First-principles data

Calculations on a (100)-oriented surface of F1 Mn1 O3 Sr2 [P4/nmm, No. 129] (t_film = 7.6 Å) with HSE (remark: not the ground state) yield a largest atomic spin magnetic moment of 3.399 Bohr magnetons.
Calculations on a neutral Si-on-Ni antisite in Ti3Ni3Ge2Si [P-62m] (27-atom cell, from the pure elements) with MACE-MPA-0 (machine-learned potential) yield an E_f of 0.75 eV.
Calculations on a neutral niobium-site vacancy (VNb) in Nb1 S8 Ta2 W1 [P3m1, No. 156] (48-atom supercell) with LDA yield a DOS within ~0.4 eV of EF of 0.474 states/eV per atom.
With optB88-vdW, we obtain for a phosphorus-for-sulfur substitution (P_{S}) (4-fold site) in V3S4 (trivanadium tetrasulfide) [P6_3/m, No. 176] (substituted fraction x = 1/16) (remark: doubtful: it includes the strain energy of another functional's geometry) a substitution energy of 1.46 eV.
Calculations on a carbon-for-nitrogen substitution (CN) in ordered In0.25Ga0.25Al0.5N [P-42c, No. 112] (substituted fraction x = 1/16) with r²SCAN yield a calculated maximum bandgap in the neighbourhood of the Fermi energy of 0.994 eV and a calculated energy gap between occupied and unoccupied states of 0.296 eV.
Calculations on a copper-for-arsenic substitution (CuAs) in rhombohedral arsenic telluride (substituted fraction x = 1/14) with r2SCAN+rVV10 yield a length of lattice vector a of 4.018 Å, a mean dopant–neighbour distance over the 6 closest atoms of 2.806 Å and a volumetric strain based on volume per atom of -2.243 %.
Calculations on Cu1 Ni4 Ti1 [R3m, No. 160] with GGA-PBEsol yield a calculated energy gap of 0.00 eV.
Calculations on Co2 Ta1 [Fd-3m, No. 227] with GGA-PBEsol yield a DOS within ~0.4 eV of EF of 1.392 states/eV per atom, a spin polarization near EF of -11.03 % and a largest atomic spin magnetic moment of 0.321 Bohr magnetons.
Calculations on Fe3 Ni2 Pd3 Pt1 [Cm, No. 8] with r²SCAN yield a ΔEf of -0.14 eV/atom.
With PET-MAD-S 1.6 (machine-learned potential), we obtain for Ge6 Hf1 V6 [P6/mmm, No. 191] a ΔEf of -0.44 eV/atom.
With HSE, we obtain for a neutral tellurium-on-selenium antisite defect (TeSe) (site 3 of 4) in Mg1 Se2 Te1 Zn2 [P3m1, No. 156] (48-atom supercell) a calculated maximum bandgap in the neighbourhood of the Fermi energy of 1.411 eV and a calculated energy gap between occupied and unoccupied states of 1.411 eV.
With GGA-PBEsol, we obtain for neutral interstitial oxygen (O_{i}) in As1 Na1 S1 Se1 [Cc, No. 9] (32-atom supercell) a calculated maximum bandgap in the neighbourhood of the Fermi energy of 0.600 eV and a calculated energy gap between occupied and unoccupied states of 0.600 eV.
With GGA-PBEsol, we obtain for SrNb2O6 [P-31m] an average electron effective mass of 1.49 mₑ.
With GGA-PBEsol, we obtain for a neutral ruthenium-site vacancy (VRu) in ordered Ta0.5Nb0.5Ru2Co [P4/mmm, No. 123] (32-atom supercell) a DOS within ~0.4 eV of EF of 1.123 states/eV per atom.
With LDA, we obtain for Pt substituting for Ni (13-fold site) in Ni6Ge2Si [P-62m] (1 in 18) a DOS within ~0.4 eV of EF of 0.350 states/eV per atom.
With r2SCAN+D3(BJ), we obtain for a (110)-oriented surface of Sr2SnO4 (strontium orthostannate) [Cmce, No. 64] (t_film = 10.4 Å) a calculated Eg^dir of 2.852 eV. Experimentally, bulk Sr2SnO4 (Cmce) has an optical gap of 4.6 eV (roughly, at an unstated temperature, by optical absorption).